Within r²SCAN+D4, GaInS$_{2}$ in R3m is found to have a calculated smallest direct gap of 1.541 eV.

Within LDA, GeS in Pmn21 (remark: doubtful) is found to have a calculated smallest direct gap of 0.398 eV. Measurements on GeS (Pnma) find a smallest direct gap of 1.6 eV (single crystal, room-temperature absorption).

BaGeAs$_{2}$O$_{8}$ in C2/m (-1% equibiaxial strain in (001)) was studied in evGW@r²SCAN, where its calculated smallest direct gap equals 6.971 eV.

Within PBEsol, CdBeSe$_{2}$ in Cm (-2.25% biaxial strain parallel to (010), zero out-of-plane strain) is found to have a calculated smallest direct gap of 1.727 eV.

Within PBEsol, CuNa$_{2}$AsS$_{4}$ in I$\bar{4}$2m is found to have a calculated smallest direct gap of 0.671 eV.

LiLaS2 in I41/amd (on the lattice of LiYS2) was studied in HSE06, where its calculated smallest direct gap equals 2.590 eV.

Within HSE06, BiAgBaSe$_{3}$ in P2$_{1}$/m is found to have a calculated smallest direct gap of 1.589 eV.

Within LDA, Cs5H4F in R-3m is found to have a calculated smallest direct gap of 2.227 eV.

Within r²SCAN0, In$_{2}$Al$_{2}$As$_{3}$Bi in Amm2 is found to have a calculated smallest direct gap of 0.664 eV.

Within HSE06, SnFeRuZr in F$\bar{4}$3m is found to have a calculated smallest direct gap of 1.306 eV.

CdRb$_{2}$F$_{2}$Cl$_{2}$ in I4/mmm (under 4.5 GPa pressure) was studied in HSE06, where its calculated smallest direct gap equals 5.840 eV.

Within rev-vdW-DF2, LiHSe in Amm2 is found to have a calculated smallest direct gap of 2.232 eV.

SnSrSb$_{2}$O$_{8}$ in C2/m was studied in DSH, where its calculated smallest direct gap equals 5.128 eV.

Within HSE06, Ag$_{3}$LiNa$_{2}$C$_{6}$ in R32 is found to have a calculated smallest direct gap of 3.550 eV.

Within B3LYP, Mg3Zn3SeTe5 in P3m1 is found to have a calculated smallest direct gap of 1.898 eV.

Within GLLB-SC, Mg$_{3}$Sb$_{2}$ in P$\bar{3}$m1 is found to have a calculated smallest direct gap of 2.016 eV.